DFT results

## ZnO, +1% axial strain along [112̄0] at fixed cross-section
Tersoff (force field) results
energy relative to the unstrained cell: 0.723 meV/atom
uniaxial stress, positive in tension: 1.880 GPa

## hexagonal HgBiO₂ in P6₃/mmc, no. 194
PBE+D3(BJ) results
density of states within about 0.2 eV of the Fermi level: 0.566 states/eV per atom

## tetragonal HfZr₂GeO₈ in P4̄m2, no. 115, at 2.5 gigapascals
DFT (PBE) results
hole mass (harmonic mean over directions): 1.399 m_e

## orthorhombic HfSi in Cmmm, no. 65
DFT (PBEsol) results
volume: 17 Å³ per atom
experiment: HfSi (Pnma): volume = 16.97 Å³/atom (diffraction)

## hexagonal PdSi₂ in P6₃/mmc, no. 194
DFT (PBEsol) results
density of states within about 0.2 eV of the Fermi level: 0.433 states/eV per atom

## cubic Co₄TiAl₃ in Im3̄m, no. 229
r2SCAN meta-GGA results
density of states within about 0.2 eV of the Fermi level: 0.335 states/eV per atom
spin polarisation near the Fermi level: 93.68 %
largest spin moment on one atom: 0.534 μB

## NiClI, nanosheet, under an in-plane biaxial strain of +2.4%
DFT (PBEsol) results
remark: doubtful: the run may have ended in a false, metastable or unconverged electronic or spin state
work function: 4.8 eV

## tetragonal ScGe₂TaO₈ in I4̄, no. 82
MACE-MPA-0 (machine-learned potential) results
shear modulus (Hill average): 78.55 GPa
Young's modulus (Hill average): 208.5 GPa
elastic constant C11: 400.2 GPa
elastic constant C12: 155.0 GPa
elastic constant C13: 123.3 GPa
elastic constant C33: 259.3 GPa

## orthorhombic HfGe₂SiO₈ in Cmmm, no. 65, +3.6% axial strain along [010] at fixed cross-section
HSE06@PBE results
computed band gap: 4.0 eV

## CsRbF2 in P4/mmm
PET-MAD-S 1.6 (machine-learned potential) results
remark: without LO-TO splitting
highest zone-center phonon: 180 cm⁻¹

## orthorhombic Na₆CS in Pmmm, no. 47
PBE+D3 results
density of states within about 0.2 eV of the Fermi level: 0.304 states/eV per atom

## rhombohedral LaTiAl₂O₆ in R32, no. 155, fixed LaYAl₂O₆ cell
MACE-MPA-0 (machine-learned potential) results
remark: without LO-TO splitting
highest zone-center phonon: 722 cm⁻¹

## trigonal InBN₂ in P3̄m1, no. 164
DFT-LDA results
density of states within about 0.2 eV of the Fermi level: 0.201 states/eV per atom

## NiFe in R-3m, +1.6% biaxial strain in the (0001) plane, other dimensions held
MACE-MPA-0 (machine-learned potential) results
energy relative to the unstrained cell: 6.762 meV/atom
mean in-plane stress, positive in tension: 5.722 GPa

## orthorhombic ordered Ge₀.₁₂₅Si₀.₈₇₅ in Pmm2, no. 25, strained +1.5% in shear between [100] and [010]
AM05 results
energy relative to the unstrained cell: 0.669 meV/atom
shear stress: 0.700 GPa

## hcp Mg, -2.4% isotropic strain within the (112̄0) plane
PBE+D3 results
volume: 21 Å³ per atom
experiment: unstrained Mg (P63/mmc): volume = 23.24 Å³/atom (diffraction)

## Bi-I
DFT (PBEsol) results
lattice constant a: 4.529 Å
lattice constant c: 11.63 Å
density: 10.08 g/cm³
mean distance to the nearest neighbour: 3.083 Å
experiment: a = 4.546, c = 11.862 Å (hexagonal axes, 298 K, asymmetric X-ray film method), density = 9.8 g/cm³ (native bismuth)

## defect chalcopyrite CdAl₂S₄ in I4̄, no. 82
HSE06@PBE results
computed smallest direct gap: 4.019 eV
experiment: optical gap = 3.94 eV (assuming a direct transition, at 85 K, from optical transmittance and reflectance, on a single crystal)

## orthorhombic RhCu in Pmma, no. 51
DFT-LDA results
density of states within about 0.4 eV of the Fermi level: 1.424 states/eV per atom
spin polarisation near the Fermi level: -1.91 %
largest spin moment on one atom: 0.109 μB

## trigonal YScGaN₃ in P3m1, no. 156
PET-OMAD-S (machine-learned potential) results
formation energy: -1.3 eV per atom

## tetragonal Ga₂Te₅ in I4/m, no. 87
DFT (PBEsol) results
lattice constant a: 7.870 Å
lattice constant c: 6.811 Å
density: 6.120 g/cm³
mean distance to the nearest neighbour: 2.703 Å
experiment: a = 7.913, c = 6.848 Å (X-ray diffraction), density = 5.85 g/cm³ (tetragonal)

## monoclinic Co₂Pt₅IrSi₈ in Cm, no. 8
MACE-MPA-0 (machine-learned potential) results
shear modulus (Hill average): 82.27 GPa
Young's modulus (Hill average): 216.8 GPa
Poisson's ratio (Hill average): 0.317
longitudinal speed of sound in a polycrystal: 5.298 km/s
transverse speed of sound in a polycrystal: 2.740 km/s
elastic Debye temperature: 376.2 K

## tetragonal ordered Cd₀.₅Zn₀.₅Te in P4̄m2, no. 115, uniaxial [001] strain of +1.6%
DFT (PBEsol) results
volume: 31 Å³ per atom

## SnMoSe₄, nanosheet, uniaxial strain of +1.6% in the sheet plane, transverse to the shortest primitive vector
PET-OMat-S (machine-learned potential) results
energy relative to the unstrained cell: 1.577 meV/atom
uniaxial stress, positive in tension: 0.829 N/m

## cubic CsAlO₂ in Fd3̄m, no. 227, -1% isotropic strain within the (001) plane
DFT (PBEsol) results
density: 4.794 g/cm³
mean distance to the nearest neighbour: 2.151 Å
shortest distance from Al to its first shell of neighbours: 1.754 Å
longest distance from Al to its first shell of neighbours: 1.754 Å
strain normal to the (001) plane: 1.322 %

## tetragonal perovskite BaTiO₃
HSE06 hybrid DFT results
computed smallest direct gap: 3.803 eV
experiment: smallest direct gap = 3.13 eV (tetragonal, single crystal, 298 K, from k^2 extrapolation, optical absorption edge)

## orthorhombic NbW in Cmmm, no. 65, at 12 gigapascals
DFT (PBE) results
remark: without LO-TO splitting
highest zone-center phonon: 250 cm⁻¹

## Pt2SeTe3 in Pm
DFT (PBEsol) results
density: 10.19 g/cm³
mean distance to the nearest neighbour: 2.623 Å

## cubic SiFe₂Al in Fm3̄m, no. 225
DFT (PBEsol) results
density: 6.483 g/cm³
mean distance to the nearest neighbour: 2.403 Å
lattice constant a: 5.549 Å
mean distance from the Si site to its 8 nearest neighbours: 2.403 Å

## cubic NaBaHfBiO₆ in F4̄3m, no. 216
MACE-MPA-0 (machine-learned potential) results
formation energy: -2.4 eV per atom

## Ni3Te2 in P21/m
DFT (PBEsol) results
density of states within about 0.2 eV of the Fermi level: 0.816 states/eV per atom

## hexagonal CdCl₂ in P6₃mc, no. 186, fixed CdBr₂ cell
HSE06 hybrid DFT results
computed band gap: 4.8 eV
experiment: unstrained CdCl2 (R-3m): band gap = 6.4 eV (single crystal, near-normal-incidence reflectance)